Computed values

## Pb2ZrTiO6 (space group I4mm)
r2SCAN results
average volume per atom: 14 Å3/atom

## monoclinic MnNi3Na6Sb2O12 (space group #3)
r²SCAN+U results
average volume per atom: 11 Å3/atom

## tetragonal Rh2YCa (space group #123)
r²SCAN+rVV10 results
average volume per atom: 20 Å3/atom

## orthorhombic AlBa3P3 (space group #64)
r²SCAN+rVV10 results
average volume per atom: 30 Å3/atom
measured: volume 30.23 Å³/atom (200 K, diffraction)

## triclinic Ag16Hg8Ge7ReO32 (space group #1)
r2SCAN results
average volume per atom: 15 Å3/atom

## monoclinic In10Si2O19 (space group #6)
r2SCAN results
average volume per atom: 14 Å3/atom

## orthorhombic AgNi2La2 (space group #65)
r²SCAN+rVV10 results
average volume per atom: 22 Å3/atom

## tetragonal NiMg7O8 (space group #123)
r2SCAN results
average volume per atom: 9 Å3/atom